Computed values

- monoclinic Mo2SSe3 (Cm, #8): rev-vdW-DF2 mean atomic volume 20.6 Å^3/atom
- orthorhombic Ti5Co6Ta (Cmmm, #65), on the lattice of TaCo6Al5: DFT (r2SCAN) density of states within about 0.4 eV of the Fermi energy 1.226 states/eV per atom
- orthorhombic NiRh2Cs2S4 (Cmme, #67): DFT (PBEsol) (remark: doubtful: the gap is so narrow that the bands may be inverted) CBM effective mass 3.84 m₀
- Hg5Se4Te (R3m), on the lattice of Cd5Se4Te: DFT (r2SCAN) mean nearest-neighbour distance 2.673 Å, average distance from the Hg site to its 4 nearest neighbors 2.696 Å
- tetragonal InRh2Pu2 (P4/mbm, #127): DFT (PBEsol) magnetic moment 1.96 μB/atom
- monoclinic C10H4Bi2S2 (P2_1/c, #14): r2SCAN+D3(BJ) mean atomic volume 14.2 Å^3/atom
- CuCr2S4 (I41/amd), +2% biaxial strain in the (001) plane, other dimensions held: DFT (PBEsol) magnetic moment 0.72 μB/atom; vs expt.: unstrained CuCr2S4 (thiospinel, Fd-3m): saturation moment per atom 0.7143 μB
- monoclinic AlGa2Ni6 (C2/m, #12): DFT (r2SCAN) mass density 8.368 g/cm^3, mean nearest-neighbour distance 2.440 Å, length of lattice vector a 4.419 Å, unit cell dimension b 12.56 Å, unit cell dimension c 4.176 Å, angle between the a and c axes of the conventional cell 117.4 °
- orthorhombic Li3BrI2 (Imm2, #44): DFT (PBEsol) length of lattice vector a 4.365 Å, unit cell dimension b 13.10 Å, unit cell dimension c 6.119 Å, mass density 3.364 g/cm^3, mean nearest-neighbour distance 2.592 Å
- TiV3C3 (R3m), +3% biaxial strain in the (0001) plane: GAM mean atomic volume 10.4 Å^3/atom
- tetragonal tungsten diarsenide (WAs2) (I4/mcm, #140), on the lattice of WSb2: rev-vdW-DF2 calculated band gap 0.00 eV
- tetragonal Ga7CdBa2 (P-4m2, #115): PET-OMat-S (machine-learned potential) formation energy -0.41 eV per atom
- CsGdSeS (P2/m): SevenNet-l3i5+D3(BJ) (machine-learned potential) isotropic shear modulus μ (Hill approximation) 21.46 GPa, polycrystalline Young's modulus (Hill) 54.00 GPa, Poisson's ratio (Voigt–Reuss–Hill average) 0.258, polycrystalline longitudinal sound velocity 3.488 km/s, isotropic aggregate V_S 1.991 km/s, Debye temperature (elastic) 210.2 K
- Cd3S2Se (R3m): r2SCAN+SOC CBM effective mass 0.13 m₀
- tetragonal In3ZnCo4 (P4/mmm, #123): DFT (LDA) (remark: doubtful: it includes the strain energy of another functional's geometry) formation energy 0.03 eV per atom
- Ga4Al3P6As (R3m), +1% biaxial strain in the (10-10) plane, other dimensions held: DFT (PBEsol) harmonic average of the effective mass of holes over crystal directions 0.316 m₀, ΔE vs. the undeformed cell 2.394 meV atom⁻¹, mean in-plane stress (negative in compression) 1.949 GPa
- cubic Co3Ge (Fm-3m, #225): DFT (r2SCAN) density of states within about 0.2 eV of the Fermi energy 0.723 states/eV per atom, mean carrier speed at the Fermi energy 3.590 10⁵ m/s, spin polarization P close to the Fermi level -52.42 %, maximum local spin moment 1.822 Bohr magnetons
- tetragonal UAsS (I4/mmm, #139): DFT (r2SCAN) (remark: doubtful) frequency of the lowest Γ-point optical mode (negative values denote imaginary frequencies) 66.08 cm⁻¹
- Ti3Cu4 (I4/mmm), -1.2% biaxial strain in the (001) plane: DFT (PBEsol) density of states within about 0.2 eV of the Fermi energy 0.518 states/eV per atom, spin polarization P close to the Fermi level 0.07 %, maximum local spin moment 0.255 Bohr magnetons, ΔE vs. the undeformed cell 3.052 meV atom⁻¹; vs expt.: unstrained Ti3Cu4 (I4/mmm): ordered moment 0.17 μB (single crystal, for Ti, 5 K, single-crystal neutron diffraction)
- In2Ga3P5 (Cm), +2.4% uniaxial strain along [010]: hybrid DFT (HSE06) mean atomic volume 22.6 Å^3/atom
- Ta3Sn (Pm-3n), +1% uniaxial strain along [111]: DFT (r2SCAN) length of lattice vector a 5.302 Å, mass density 14.74 g/cm^3, mean nearest-neighbour distance 2.729 Å, smallest first-neighbour distance of tin 2.963 Å, distance from Sn to its farthest first-shell neighbor 2.964 Å, mean transverse strain ε_trans -0.410 %; vs expt.: unstrained Ta3Sn (A15, Pm-3n): a = 5.277 Å (low state of order)
- monoclinic Pd4TiHf2P4 (Pm, #6), -0.75% uniaxial strain along [001]: DFT (r2SCAN) length of lattice vector a 6.382 Å, unit cell dimension b 3.753 Å, unit cell dimension c 7.368 Å, mass density 8.981 g/cm^3, mean nearest-neighbour distance 2.441 Å, smallest first-neighbour distance of titanium 2.447 Å
- hexagonal AlNiPdTi (P-6m2, #187), on the lattice of HfPdNiAl: optB88-vdW calculated band gap 0.00 eV
- monoclinic HgPb2Sn2Te5 (Cm, #8): DFT (PBEsol) calculated band gap 0.00 eV